crystal; space group; system; theory; remark; result; measured
3R-MoSSe; R3m, No. 160; pressure: 1 GPa; PBE+D3(BJ); -; "a-axis length 3.206 Å; c lattice constant 18.13 Å; D_calc 6.388 g/cm^3; avg. NN distance rNN 2.440 Å; shortest bond length from Se to its first coordination sphere 2.521 Å; distance from Se to its farthest first-shell neighbor 2.521 Å"; -
clinosafflorite (CoAs2); -; -; DFT-PBEsol; -; "a-axis length 5.860 Å; unit-cell edge length b 5.814 Å; c lattice constant 5.920 Å; D_calc 7.657 g/cm^3; avg. NN distance rNN 2.314 Å; β (conventional cell) 116.1 deg"; a = 5.911, b = 5.868, c = 5.959 Å (powder, on the paper's own axes), density = 7.479 g/cm³ (deformed marcasite, 299 K)
NbBa2ScO6; P4/mmm, No. 123; (001)-plane biaxial strain: -0.8%; DFT-r2SCAN; -; "a-axis length 4.083 Å; c lattice constant 8.347 Å; D_calc 6.068 g/cm^3; avg. NN distance rNN 2.165 Å; shortest bond length from Sc to its first coordination sphere 2.042 Å; distance from Sc to its farthest first-shell neighbor 2.228 Å"; -
Cu3Co; Pm-3m, No. 221; -; DFT-PBEsol; -; "a-axis length 3.539 Å; D_calc 9.346 g/cm^3; avg. NN distance rNN 2.503 Å"; -
Ti2HfBa3O9; Amm2, No. 38; uniaxial [001] strain of -1%; DFT-PBE; -; "a-axis length 4.100 Å; unit-cell edge length b 17.34 Å; c lattice constant 5.739 Å; D_calc 6.756 g/cm^3; avg. NN distance rNN 2.146 Å; shortest bond length from Hf to its first coordination sphere 2.052 Å"; -
NbTaCN; P4/mmm, No. 123; (001)-plane biaxial strain: +2.4%; DFT-r2SCAN; -; "a-axis length 3.212 Å; c lattice constant 4.412 Å; D_calc 10.94 g/cm^3; avg. NN distance rNN 2.206 Å; shortest bond length from Nb to its first coordination sphere 2.206 Å; distance from Nb to its farthest first-shell neighbor 2.271 Å"; -
Al3PAsSb; P3m1, No. 156; -; DFT-PBE; -; "a-axis length 4.113 Å; c lattice constant 10.11 Å; D_calc 3.459 g/cm^3; avg. NN distance rNN 2.473 Å"; -
VWAs2Cl2; P-6m2, No. 187; pressure: 2 GPa; PBE+D3(BJ); -; "a-axis length 2.952 Å; c lattice constant 13.36 Å; D_calc 7.499 g/cm^3; avg. NN distance rNN 2.537 Å; shortest bond length from Cl to its first coordination sphere 2.518 Å; distance from Cl to its farthest first-shell neighbor 2.518 Å"; -
Au2AgN; P4/mmm, No. 123; (001)-plane biaxial strain: -1%; DFT-PBEsol; doubtful; "a-axis length 4.144 Å; shortest bond length from N to its first coordination sphere 2.072 Å"; -
NbV2N3; P-6, No. 174; (0001)-plane biaxial strain: +1.5%; DFT-r2SCAN; -; "a-axis length 5.083 Å; c lattice constant 2.769 Å; D_calc 6.345 g/cm^3; avg. NN distance rNN 1.977 Å; shortest bond length from Nb to its first coordination sphere 2.150 Å; distance from Nb to its farthest first-shell neighbor 2.150 Å"; -
AlGa2B3N6; Amm2, No. 38; pressure: 6 GPa; PBE+D3(BJ); -; "a-axis length 5.895 Å; unit-cell edge length b 2.748 Å; c lattice constant 15.14 Å; D_calc 3.831 g/cm^3; avg. NN distance rNN 1.557 Å; shortest bond length from Al to its first coordination sphere 1.695 Å"; -
Ta5Fe4Sn4; I4/m; -; DFT-PBE; -; "a-axis length 10.41 Å; c lattice constant 4.303 Å"; -
GaSbP6; R3m, No. 160; -; DFT-PBEsol; -; "a-axis length 7.267 Å; c lattice constant 9.821 Å; D_calc 4.185 g/cm^3; avg. NN distance rNN 2.318 Å; shortest bond length from Sb to its first coordination sphere 2.596 Å; distance from Sb to its farthest first-shell neighbor 2.794 Å"; -
WMoTe4; P-6m2; +1% biaxial strain in the (0001) plane; rev-vdW-DF2; -; "a-axis length 3.571 Å; c lattice constant 14.01 Å; D_calc 8.480 g/cm^3; avg. NN distance rNN 2.741 Å; shortest bond length from W to its first coordination sphere 2.743 Å; distance from W to its farthest first-shell neighbor 2.743 Å"; -
AlGaNi6; P4/mmm, No. 123; (001)-plane biaxial strain: -2%; DFT-PBEsol; -; "a-axis length 3.453 Å; c lattice constant 7.229 Å; D_calc 8.649 g/cm^3; avg. NN distance rNN 2.441 Å; shortest bond length from Al to its first coordination sphere 2.441 Å; distance from Al to its farthest first-shell neighbor 2.494 Å"; -
W2SrBaO8; I-4, No. 82; (001)-plane biaxial strain: +2.25%; DFT-PBEsol; -; "a-axis length 5.646 Å; c lattice constant 11.94 Å; D_calc 6.288 g/cm^3; avg. NN distance rNN 1.936 Å; shortest bond length from O to its first coordination sphere 1.796 Å; distance from O to its farthest first-shell neighbor 1.799 Å"; -